Computed values

hybrid DFT (HSE06) run on TlGaTe2 (space group Ama2) finished: density = 5.074 g/cm³, mean distance to the nearest neighbour = 2.811 Å, lattice constant a = 6.752 Å, lattice constant b = 14.29 Å, lattice constant c = 7.182 Å, mean distance from the Tl site to its 12 nearest neighbours = 4.140 Å
r2SCAN+D3(BJ) run on AuCl3 (space group P21/c) finished: volume = 26 Å³/atom [measured: volume 26.81 Å³/atom (diffraction)]
DFT (r2SCAN) run on Ta2V (space group I4/mmm) finished: density = 13.85 g/cm³, mean distance to the nearest neighbour = 2.733 Å, lattice constant a = 3.192 Å, lattice constant c = 9.722 Å, mean distance from the V site to its 8 nearest neighbours = 2.733 Å
DFT (LDA) run on Nb3PbC (space group Cmcm) finished: density of states within about 0.2 eV of the Fermi level = 0.619 states/eV per atom
MACE-MPA-0 (machine-learned potential) run on Mn5Ga2Ge (space group I-4m2), under biaxial strain of -2% in the (001) plane (remark: not the ground state) finished: volume = 13 Å³/atom
M11 run on CaMg5Se6 (space group C2/m) finished: calculated band gap = 8.0 eV
MACE-MPA-0 (machine-learned potential) run on MgVGaO4 (space group Imma) finished: bulk modulus = 175 GPa
HSE06+D3 run on CS2 (space group Cmce) finished: calculated band gap = 4.3 eV
DFT (LDA) run on AgCu5P (space group P4/mmm), under biaxial strain of -1.2% in the (100) plane finished: calculated band gap = 0.0 eV
optB88-vdW run on TiNi4Au (space group F-43m) finished: density of states within about 0.2 eV of the Fermi level = 0.678 states/eV per atom
DFT-PBEsol run on Nb4Mo2Co7 (space group R3m), under biaxial strain of +2.4% in the (0001) plane finished: volume = 13 Å³/atom
hybrid DFT (HSE06) run on AcCd2BiO6 (space group R3), under biaxial strain of -2.4% in the (0001) plane finished: strain normal to the (0001) plane = 2.840 %
r2SCAN+D3(BJ) run on Hf2ZrSnS8 (space group P2/m) finished: density = 5.021 g/cm³, mean distance to the nearest neighbour = 2.543 Å
DFT (LDA) run on RuCo3Al4 (space group P4/mmm) finished: calculated band gap = 0.0 eV
DD-RSH-CAM run on C6H18B3Cl6N3Ge3 (space group R3c) finished: calculated band gap = 8.2 eV
r2SCAN+rVV10 run on PbSiC2 (space group Pmm2), 2 GPa finished: density of states within about 0.2 eV of the Fermi level = 0.306 states/eV per atom
OFR2 run on NbMo2Si3C6 (space group P3m1) (remark: doubtful: it includes the strain energy of another functional's geometry) finished: formation energy = 0.0 eV/atom
DFT (r2SCAN) run on Y2Mn3CoPb4 (space group P-4m2) (remark: not the ground state; doubtful: two programs disagree under PBEsol) finished: volume = 23 Å³/atom
DFT-PBEsol run on Cs2U2O7 (caesium diuranate) (space group C2/m), under biaxial strain of +1.5% in the (001) plane finished: calculated smallest direct gap = 1.576 eV
CHGNet 0.3.0 (machine-learned potential) run on AgTaO3 (silver tantalate) (space group C2/m), 6 GPa finished: volume = 13 Å³/atom [measured: AgTaO3 (R3c) at ambient pressure: volume 12.10 Å³/atom (diffraction)]
MACE-MPA-0 (machine-learned potential) run on UCuSb (space group P63/mmc) (remark: doubtful: the cell is unstable against strain in DFT) finished: bulk modulus = 86 GPa
DFT-PBEsol run on CaLaAg (space group I4mm) finished: density of states within about 0.2 eV of the Fermi level = 1.265 states/eV per atom, mean Fermi velocity = 2.868 10⁵ m/s, shear modulus (Hill average) = 16.47 GPa, Young's modulus (Hill average) = 42.38 GPa, elastic constant C11 = 49.34 GPa, elastic constant C12 = 24.52 GPa
DFT (r2SCAN) run on IrAsS (space group Pmn21) finished: electron effective mass = 0.54 m_e
r2SCAN+rVV10 run on ilmenite-type MnGeO3 (space group R-3) finished: largest spin moment on one atom = 4.505 μB [measured: ordered moment 4.6 μB (for Mn, at 4.2 K, by neutron diffraction, on a powder)]